DFT results

When CaSn2O5 (No. 15) is calculated with DFT (r2SCAN), the softest optical mode frequency at q = 0 (negative if unstable) is -71.17 cm-1, the ⟨ε∞⟩ is 3.736 and the static refractive index n(0) averaged over directions is 1.933.

When HfSi (Cmcm) is calculated with DFT (PBEsol), the softest optical mode frequency at q = 0 (negative if unstable) is 118.2 cm-1.

We ran hybrid DFT (HSE06) on ordered Al0.25In0.75Te (No. 221) and found that its softest optical mode frequency at q = 0 (negative if unstable) is 24.10 cm-1.

We ran PET-MAD-S 1.6 (machine-learned potential) on PbSi3CGe3 (No. 25) and found that its softest optical mode frequency at q = 0 (negative if unstable) is 79.48 cm-1.

We ran SevenNet-0 (machine-learned potential) on IrPS (No. 198) (+2.4% uniaxial strain along [001]) and found that its softest optical mode frequency at q = 0 (negative if unstable) is 72.42 cm-1.

We ran DFT (PBEsol) on RbAsS2 (No. 9) (+2% biaxial strain in the (010) plane, other dimensions held) and found that its softest optical mode frequency at q = 0 (negative if unstable) is 29.17 cm-1, its ⟨ε∞⟩ is 4.241 and its static refractive index n(0) averaged over directions is 2.059.

When Cd3Zn4Se7 (No. 160) (+1% biaxial strain in the (0001) plane) is calculated with DFT (PBEsol), the softest optical mode frequency at q = 0 (negative if unstable) is 21.70 cm-1.

We ran DFT (r2SCAN) on Ni2CuIn (No. 123) and found that its softest optical mode frequency at q = 0 (negative if unstable) is 125.1 cm-1, its ρab (phonon-limited, 300 K) is 10.47 μΩ-cm, its ρph(300 K) along c is 5.086 μΩ-cm, its EPC constant λ is 0.124 and its average distance an electron travels between collisions at room temperature is 20.97 nm.

When YZn2Ge (No. 123) (+2.4% biaxial strain in the (001) plane, other dimensions held) is calculated with DFT (PBEsol), the softest optical mode frequency at q = 0 (negative if unstable) is 50.93 cm-1.

We ran DFT (PBEsol) on beta-BeO and found that its softest optical mode frequency at q = 0 (negative if unstable) is 180.3 cm-1.

When Ruddlesden–Popper Sr3Ti2O7 (I4/mmm) (-1.6% biaxial strain in the (001) plane) is calculated with DFT (PBEsol), the softest optical mode frequency at q = 0 (negative if unstable) is 93.40 cm-1, the ⟨ε∞⟩ is 5.453, the static refractive index n(0) averaged over directions is 2.335 and the refractive index difference ne − no is -0.077. In experiments on unstrained Sr3Ti2O7 (I4/mmm), the electronic permittivity is 4.7 (powder, infrared reflectivity fit).

When CuAl2-type Ta2Ni (I4/mcm) is calculated with EAM (force field), the softest optical mode frequency at q = 0 (negative if unstable) is 75.55 cm-1.

We ran PET-MAD-S 1.6 (machine-learned potential) on CdAlPSe (No. 160) and found that its softest optical mode frequency at q = 0 (negative if unstable) is 62.68 cm-1.

When La4S2TeSeH4 (C2/m) (-1.5% biaxial strain in the (010) plane) is calculated with DFT (PBEsol), the softest optical mode frequency at q = 0 (negative if unstable) is 85.02 cm-1, the ⟨ε∞⟩ is 8.721 and the static refractive index n(0) averaged over directions is 2.953.

We ran DFT (r2SCAN) on Li2CaCl2Br2 (No. 65) and found that its softest optical mode frequency at q = 0 (negative if unstable) is -96.73 cm-1, its ⟨ε∞⟩ is 2.914 and its static refractive index n(0) averaged over directions is 1.707.

We ran PET-OMat-S (machine-learned potential) on W2IrPt (No. 65) and found that its softest optical mode frequency at q = 0 (negative if unstable) is 71.80 cm-1.

We ran DFT (LDA) on PH4Br (No. 129) and found that its softest optical mode frequency at q = 0 (negative if unstable) is 59.77 cm-1.

When ordered In0.5Ga0.5Te (No. 160) is calculated with rVV10, the softest optical mode frequency at q = 0 (negative if unstable) is 18.22 cm-1.

When Rh5Ni (No. 123) (+2% uniaxial strain along [001]) is calculated with hybrid DFT (HSE06), the softest optical mode frequency at q = 0 (negative if unstable) is 92.85 cm-1.

When MgZrIrRh (No. 216) (on the lattice of MgTiIrRh) is calculated with SevenNet-l3i5 (machine-learned potential), the softest optical mode frequency at q = 0 (negative if unstable) is 147.8 cm-1.

When In2S3 (No. 44) (+1% uniaxial strain along [100]) is calculated with DFT (PBEsol), the softest optical mode frequency at q = 0 (negative if unstable) is 38.97 cm-1.

When ZrRhCo4 (No. 216) is calculated with MACE-MPA-0 (machine-learned potential), the softest optical mode frequency at q = 0 (negative if unstable) is 95.03 cm-1.

We ran DFT (r2SCAN) on RhCo2Sn (No. 123) and found that its softest optical mode frequency at q = 0 (negative if unstable) is 116.5 cm-1.

We ran DFT (PBEsol) on InNbO4 (Cmcm) and found that its softest optical mode frequency at q = 0 (negative if unstable) is 104.5 cm-1, its directionally averaged lattice thermal conductivity κL at room temperature is 8.924 W/(m·K) and its average lattice thermal conductivity of the isotopically pure crystal at room temperature is 8.931 W/(m·K).

We ran HISS on Cu3ZnAl2 (No. 123) and found that its softest optical mode frequency at q = 0 (negative if unstable) is 109.4 cm-1.

When V2Sn (I4/mmm) (-2% biaxial strain in the (100) plane) is calculated with GAM, the softest optical mode frequency at q = 0 (negative if unstable) is 204.3 cm-1.

When MoRh (No. 10) is calculated with DFT (r2SCAN), the softest optical mode frequency at q = 0 (negative if unstable) is 114.3 cm-1.

We ran DFT (PBEsol) on SrMg2In2 (No. 139) and found that its softest optical mode frequency at q = 0 (negative if unstable) is 59.23 cm-1.

We ran GFN1-xTB (tight binding) on α-Ti (+1% uniaxial strain along [11-20], other dimensions held) and found that its softest optical mode frequency at q = 0 (negative if unstable) is 151.3 cm-1.

We ran DFT (LDA) on H5NCl2 (No. 44) and found that its softest optical mode frequency at q = 0 (negative if unstable) is 87.34 cm-1.

We ran DFT (PBEsol) on GeSi5C2 (Amm2) and found that its softest optical mode frequency at q = 0 (negative if unstable) is 69.48 cm-1.

We ran DFT (r2SCAN) on Cu2SiSe3 (No. 44) (at 2 GPa) and found that its softest optical mode frequency at q = 0 (negative if unstable) is 50.56 cm-1.